Crystal, Symmetry, System, observed, Method, Remark, Result
F2HNa3, Immm, under uniaxial strain of -0.8% in the [001] direction, -, G0W0+BSE, -, binding energy E_bind of the lowest momentum-direct exciton 1.979 eV; photon energy of the first optically allowed exciton resonance 7.415 eV; real part of the complex refractive index at 589 nm with excitonic effects 1.468
AuCa, Cmcm, -, -, DFT-r2SCAN, -, density of states within about 0.2 eV of the Fermi energy 0.504 states/eV per atom
As2SnZn, P-4m2, with the lattice vectors of ZnSnP2, "unstrained As2SnZn (I-42d): band gap = 0.7 eV (polycrystal, thermal gap from Arrhenius slope of high-temperature conductivity)", HSEsol, -, calculated Eg^dir 0.929 eV
Bi2O8ScY, P2, -, -, DFT (LDA), -, calculated band gap Eg 1.1 eV
Nb3Rh, Pm-3n, -0.5% uniaxial strain along [110], unstrained Nb3Rh (Pm-3n): volume = 16.73 Å³/atom (diffraction), PET-OMat-S (machine-learned potential), -, volume 17 A^3/atom
Cu3Au-type Mn3Pt, -, under uniaxial strain of -1.2% in the [110] direction, "unstrained Mn3Pt (Cu3Au type, Pm-3m): ordered moment = 3 μB (for Mn, 77 K, atomically ordered)", DFT-PBEsol, doubtful, "density of states within about 0.2 eV of the Fermi energy 0.614 states/eV per atom; average vF 3.795 10⁵ m/s; degree of spin polarisation around EF -12.40 %; highest spin magnetic moment among all atomic sites 2.599 Bohr magnetons; strain energy per atom -123.9 meV/atom; uniaxial stress (+ tensile, − compressive) -12.98 GPa"
NaSeTeY, R3m, -, -, PET-MAD-S 1.6+D3(BJ) (machine-learned potential), -, elastic stiffness c44 23.98 GPa; Poisson's ratio from the Hill-averaged bulk and shear moduli 0.225; isotropic aggregate VP 3.829 km/s; S-wave velocity of the polycrystalline material 2.281 km/s; θD from the mean sound velocity 248.6 K
Be2HgPbTe4, P3m1, -, -, DFT-PBEsol, -, volume 29 A^3/atom
Au2BaMgO8V2, P-3, -, -, r2SCAN+D3(BJ)-ATM, -, volume 14 A^3/atom
ordered Sn0.4Si0.2Ge0.4, R3m, at a pressure of 2 GPa, -, DFT-r2SCAN, -, lowest q = 0 optical phonon frequency ν_opt (minus sign if imaginary) 31.23 cm⁻¹
SnPbSeTe, Pmm2, -, -, DFT-HSE06, -, calculated band gap Eg 0.6 eV
Ir2LaP2Sr, P-3m1, -, -, DFT-HSE06, -, volume 21 A^3/atom